Compound	Symmetry	System	Method	Remark	Result	lab value
ZrTiN2(10-10) slab	P-3m1	6.3 Å thick film	r2SCAN	-	workfunction 3.84 eV	-
GaAlAsSb	P-4m2	neutral Ga vacancy defect, 32-atom supercell, elemental reference states	r²SCAN+D3(BJ)-ATM	-	formation energy 3.03 eV	-
Ti2ZnSn	P4/mmm	Pb substituting for Sn, 1 in 8	SevenNet-0 (machine-learned potential)	-	ΔE_sub 1.05 eV	-
Ni2Si	-	(100)-oriented film, ~8 Å thick	PBEsol+SOC	-	workfunction 4.85 eV	-
Ti2V2W3(10-11) slab	R-3m	11.2 Å thick film	HSE06	-	theoretical band gap 0.00 eV	-
MnPt7Ge2(100) slab	I4/mmm	7.9 Å thick film	HSE06	-	DOS within ~0.2 eV of EF 0.410 states/eV per atom; spin polarization near the Fermi level -5.41 %; largest atomic spin magnetic moment 4.480 μ_B	-
In4S3Se3	Cm	neutral In vacancy defect (site 4 of 4), 30 atoms/cell	r2SCAN	-	total magnetic moment per cell 1 μ_B; largest atomic spin magnetic moment 0.403 μ_B	-
CrTi2Ge2	P4/mbm	Ta substituting for Ti, 1 in 12	HSE06	-	DOS within ~0.4 eV of EF 0.322 states/eV per atom	-
Sr2HfPtO6	C2/m	neutral Pt-on-Sr antisite defect, 30 atoms/cell	r2SCAN	-	theoretical widest gap in the density of states around EF 1.007 eV; theoretical gap between the highest occupied and lowest unoccupied levels 1.007 eV	-
LiN3(11-20) slab	R-3m	9.7 Å thick film	PBEsol+D3(BJ)	-	conduction band minimum below the vacuum level 2.41 eV	-
Ge4Te3Se	R-3m	-	HSE06	doubtful: it includes the strain energy of another functional's geometry	heat of formation -0.08 eV per atom	-
NbSi7N8O4	P1	closely spaced impurity pair	HSE06	-	lattice parameter a 7.355 angstrom; b 7.538 angstrom; c lattice constant 9.154 angstrom; minimum Nb–Nb separation 2.812 angstrom	-
Ta4VGe3	I4/mcm	-	HISS	-	theoretical band gap 0.00 eV	-
Ba2OsH6(111) slab	Fm-3m	13.8 Å thick film	vdW-DF2	doubtful: the pseudopotential, basis or grid may have caused an error	theoretical band gap 1.85 eV	-
trigonal GeSb4Te7	-	Cd substituting for Sb (site 1 of 2), sublattice concentration 1/16	HSE06	-	theoretical widest gap in the density of states around EF 0.592 eV; theoretical gap between the highest occupied and lowest unoccupied levels 0.000 eV	GeSb4Te7 (amorphous): optical gap = 0.5 eV (film, optical transmission)
SrAg2SbAs(100) slab	P4/nmm	6.9 Å thick film	MS1	doubtful: it includes the strain energy of another functional's geometry	surface energy σ 0.62 J m-2	-
C15 NbCr2	Fd-3m	Cu substituting for Cr, sublattice concentration 1/16	r2SCAN	-	ΔE_sub 0.37 eV	-
Zn5SSe2Te2	Cm	(010) surface, 6.1 Å film	HSE06	-	ionization energy 6.06 eV	-
In2AsSb(110) slab	I-42d	11.2 Å thick film	HSE06	-	theoretical band gap 1.18 eV	InAs0.50Sb0.50 (alloy, zinc blende, F-43m): band gap = 0.11 eV (film, 5 K, magneto-infrared transmission)
Ba5In2Sn	Fmmm	Si substituting for Sn, sublattice concentration 1/4	optPBE-vdW	-	ΔE_sub 1.03 eV	-
TiMo2S5Se	Cm	sheet, 2 layers	HSE06+D3(BJ)	doubtful: this k-mesh is coarse for a metal	ionization energy 6.34 eV	-
Hf8Si	I4/mmm	Zr substituting for Hf (next to 10 Hf and 2 Si), 1 in 24	optB86b-vdW	doubtful: it includes the strain energy of another functional's geometry	ΔE_sub -0.06 eV	-
La2Ir3RhSi4	C222	In substituting for Si (next to 4 Ir and 1 Si), sublattice concentration 1/12	rMGGAC	-	DOS within ~0.4 eV of EF 0.383 states/eV per atom	-
Lu2SbPO8	P-42m	-	HSE06	doubtful: it includes the strain energy of another functional's geometry	mixing energy relative to LuPO4 and LuSbO4 in the P4/nbm structure 40.97 meV per atom	-